With DFT-r2SCAN, we obtain for pyrite-type zinc diselenide (Pa-3) a V/N of 20.9 A^3/atom.
Calculations on BaSrCaWO6 (Cm) with DFT-HSE06 yield a V/N of 14.3 A^3/atom.
Calculations on Mg2BiN (R-3m) with r2SCAN+rVV10 yield a V/N of 17.4 A^3/atom.
Calculations on NaNb6Se8 (P-3) with r2SCAN+rVV10 yield a V/N of 20.3 A^3/atom.
Calculations on MoRu7 (P-6m2) with MS2 yield a V/N of 13.6 A^3/atom.
With DFT-r2SCAN, we obtain for FeAsTe (P21/c) a V/N of 17.9 A^3/atom.
With DFT-r2SCAN, we obtain for α-PdBi2 a V/N of 25.7 A^3/atom. Experimentally, PdBi2 (C2/m) has a volume of 24.95 Å³/atom (diffraction).
With r2SCAN0, we obtain for Ca16RuSi7O32 (Cm) a V/N of 13.7 A^3/atom.
With DFT-r2SCAN, we obtain for Cu2InAlTeS3 (P1) a V/N of 21.7 A^3/atom.
Calculations on TiGeSb (P4/nmm) with r2SCAN+rVV10 yield a V/N of 18.6 A^3/atom. When it is measured, the volume is 18.76 Å³/atom (295 K, diffraction).
Calculations on HfZr4O (C2/c) with DFT-r2SCAN yield a V/N of 19.7 A^3/atom.
With DFT-r2SCAN, we obtain for FeAlSi (I4mm) a V/N of 12.1 A^3/atom.